Pt5Ag [No. 65], at the lattice parameters of Pt5Cu
functional: HSE06
density of states within about 0.2 eV of the Fermi level: 0.636 states/eV per atom

YOF [No. 129]
functional: r2SCAN
volume: 11.6 Å³ per atom
measured: YOF (R-3m): volume = 13.10 Å³/atom (diffraction)

In3PAsSb [No. 8]
functional: r2SCAN
volume: 29.6 Å³ per atom

wolframite-type GaTaO4, (001) biaxial strain, ε = -2.4%
functional: B3LYP
lowest optical phonon at the zone centre (negative if imaginary): 117.5 cm⁻¹